Computed values

monoclinic Sr$_2$Bi$_2$HfTa$_2$O$_{12}$ in Pc; r2SCAN+rVV10; V/N 13.6 Å^3/atom
orthorhombic ordered CsCd$_{0.5}$Zn$_{0.5}$Bi in Ibam; r2SCAN+rVV10; V/N 36.2 Å^3/atom
orthorhombic Zr$_6$GeBiN$_2$ in Pmmn; PBEsol; modulus of rigidity 73 GPa; Young's modulus 188 GPa
rhombohedral Be$_2$HfN$_2$ in R-3m; r2SCAN; formation energy from the elements -1.01 eV/atom
triclinic Mg$_{11}$GaSe$_8$S$_4$ in P1; HSEsol; V/N 24.6 Å^3/atom
orthorhombic KCuHfS$_3$ in Cmcm; r2SCAN; formation energy from the elements -1.48 eV/atom
trigonal ordered Ca$_4$Mg$_{0.5}$Cd$_{1.5}$As$_2$Te$_3$ in P3m1, neutral Te vacancy, Te-rich; r2SCAN+rVV10; formation energy E$_f$ 4.49 eV
Ho2ScRu2Si3 in Amm2; r2SCAN; formation energy from the elements -0.62 eV/atom
orthorhombic CaNiGe in Pnma; r2SCAN; crystallographic density D$_x$ 5.33 g/cc; energy relative to the most stable decomposition products 47 meV per atom; atomisation energy per atom 4.08 eV/atom; DOS(E$_F$) 0.63 per eV per atom
orthorhombic BaCuScTe$_3$ in Cmcm; HSE06; computed band gap E$_g$ 0.91 eV
trigonal Rb$_2$MnTeO$_6$ in P-3m1; r2SCAN+U; largest local moment 2.72 Bohr magnetons; saturation magnetisation μ_0M_s 0.00 T; energy of the lowest non-ferromagnetic order relative to the ferromagnetic state -7 meV per magnetic atom
orthorhombic LiBa$_2$ScSi$_2$ in Ibam; r2SCAN+rVV10; formation energy from the elements -0.56 eV/atom
cubic La$_8$CoTe$_7$ in Fm-3m; r2SCAN+rVV10; V/N 33.3 Å^3/atom
TiTa3Pt8 in Amm2; r2SCAN; K$_0$ 252 GPa
monoclinic BeCrV$_5$B$_7$As$_2$O$_{32}$(001) surface in P2; r2SCAN+rVV10 (remark: from the mean of two faces 1.4 eV apart); VBM depth below vacuum (semi-local functional) 9.27 eV; semilocal EA 6.96 eV
Co5Rh16Ge7 in P4/mmm, (100) surface, slab: large; r2SCAN; adsorption energy E$_{ads}$ of N at the r2SCAN level 0.07 eV; adsorption energy E$_{ads}$ of O at the r2SCAN level 0.60 eV; E$_{ads}$(N) − E$_{ads}$(O) (r2SCAN) -0.53 eV
cubic Os$_2$TiGe in Fm-3m; HSE06; formation energy from the elements -0.59 eV/atom
tetragonal TlInSe2 in I4/mcm; r2SCAN+rVV10; V/N 27.9 Å^3/atom; vs experiment: volume = 27.90 Å³/atom (diffraction)
rhombohedral ordered K$_{0.5}$Na$_{0.5}$Ga$_{0.5}$Al$_{0.5}$F$_3$ in R3m; r2SCAN; formation energy from the elements -3.12 eV/atom
double perovskite Ba$_2$CaWO$_6$ in Fm-3m; HSE06; formation energy from the elements -2.85 eV/atom
Ta4NbC5 in I4/m; r2SCAN; magnetic moment 0.00 μB per atom
orthorhombic NbMoBC in Cmcm; r2SCAN; modulus of rigidity 206 GPa; Young's modulus 506 GPa
tetragonal MgZr$_4$N$_5$ in I4/m; r2SCAN; crystallographic density D$_x$ 6.49 g/cc; energy relative to the most stable decomposition products 13 meV per atom; atomisation energy per atom 6.67 eV/atom; DOS(E$_F$) 0.21 per eV per atom
galaxite (MnAl$_2$O$_4$), neutral O vacancy, O-rich; r2SCAN+U; formation energy E$_f$ 6.59 eV